crystal  symmetry  system  functional  remark  average volume per atom [Å3/atom]  experimental value
Cd3B2Ge3C2  P-6m2  -  r²SCAN  -  15.6  -
w-aluminum nitride  -  -1.6% uniaxial strain along [11-20]  GGA-PBEsol  -  10.4  unstrained AlN (P63mc): volume = 10.43 Å³/atom (diffraction)
monoclinic dicopper tin trisulfide  -  +1.6% biaxial strain in the (100) plane  MACE-MPA-0 (machine-learned potential)  -  20.8  unstrained Cu2SnS3 (Cc): volume = 20.11 Å³/atom (diffraction)
WMo2  P-3m1  -1.2% uniaxial strain along [0001]  GGA-PBEsol  -  15.4  -
Ga2AgZr6  P-62m  -  GGA-PBEsol  -  20.3  -
B2 PdMn  -  -  r²SCAN  not the ground state  15.1  volume = 15.63 Å³/atom (diffraction)
GaCuOTe  P3m1  at 4.5 GPa  MACE-MPA-0 (machine-learned potential)  -  17.8  -
Rh2O3  R-3c  +1% biaxial strain in the (0001) plane  r2SCAN+D3(BJ)  -  10.6  -
wurtzite aluminum arsenide  P6_3mc  -  GFN1-xTB (tight binding)  -  21.7  AlAs (F-43m): volume = 22.67 Å³/atom (diffraction)
zinc-blende sodium chloride  -  -  PET-OMat-S+D3(BJ) (machine-learned potential)  -  29.0  NaCl (Fm-3m): volume = 22.43 Å³/atom (298 K, diffraction)
TiHfSrBaO6  F-43m  +1.2% biaxial strain in the (110) plane  GGA-PBE  -  13.8  -
manganese nickel nitride  Pm-3m  -  SevenNet-l3i5 (machine-learned potential)  -  11.3  volume = 11.74 Å³/atom (diffraction)
GaYN2  P4/mmm  -  PET-OMat-S (machine-learned potential)  -  12.8  -
β-magnesium arsenide  -  -  GGA-PBEsol  -  21.0  Mg3As2 (Pn-3m): volume = 22.70 Å³/atom (diffraction)
ZnPtGe2  P-3m1  -  GGA-PBE  -  18.7  -
trigonal selenium  -  -  PET-OMat-S (machine-learned potential)  -  29.8  volume = 26.10 Å³/atom (diffraction)